Computed values

As measured, unstrained NiO (Fm-3m) has a volume of 9.11 Å³/atom (diffraction). Calculations on NiO (space group R$\bar{3}$m) (-1.5% strain applied along the [11$\bar{2}$0] axis) with rigid-ion Morse (force field) yield an average volume per atom of 9 Å3/atom.